DFT results

Task: estimate the PBEsol result for HfZr4C5 [I4/mmm].
Answer: bulk modulus 239 GPa

Q: What does the study of a defect (r2SCAN+rVV10, against HSE06's band edges) give for a hydrogen interstitial defect (H_{i}) in ScTeBr [Pmmn]?
A: The defect's formation energy in mid-gap, under the growth that favours it is 1.71 eV.

Q: What does r2SCAN give for Cd8Ga7SbP8S8 [P1]?
A: The electronic permittivity by r2SCAN is 8.22.

Q: What does r2SCAN give for a (001)-oriented SnIrS surface [P2_1/c]?
A: The surface energy is 1.11 J/m2.

Task: estimate the r2SCAN result for a hydrogen interstitial defect (H_{i}) in Ni7Pt3 [Pmm2].
Answer: binding energy of one added H atom -0.09 eV, volume that one added H atom takes up 1.7 Å³, change of the cell's net moment with one H atom added -0.52 μB and net moment lost on adding one H atom 0.52 μB

In the lab, MgZn3Te4 (alloy, F-43m) shows a band gap of 2.4 eV (UV-vis-NIR transmittance).
Task: estimate the DD-r2SCANH with spin-orbit coupling result for MgZn3Te4 [I-42m].
Answer: calculated band gap 2.52 eV

Q: What does r2SCAN give for Sc3Fe8Al [P3m1] (elements: metals)?
A: The energy of the cheapest swap of two unlike atoms is 0.57 eV.

Task: estimate the r2SCAN result for a neutral palladium-site vacancy (VPd) in Pd2Cu3 [P4/mmm] (Pd-rich).
Answer: formation energy 1.30 eV

Task: estimate the r2SCAN+rVV10 result for BaCdAs2O7 [P-1].
Answer: shear modulus 29 GPa and Young's modulus 77 GPa

Q: What does r2SCAN give for an oxygen interstitial defect (O_{i}) in Cu5Ge2 [Cmcm]?
A: The volume that one added O atom takes up is 12.0 Å³ and the change of the cell's net moment with one O atom added is 0.00 μB.

Q: What does r2SCAN give for the (331) surface of TiW2Re [F-43m]?
A: The surface energy is 3.50 J/m2.

Task: estimate the r2SCAN+rVV10 result for Lu2OsIr3 [P6_3/mmc].
Answer: formation energy -0.77 eV/atom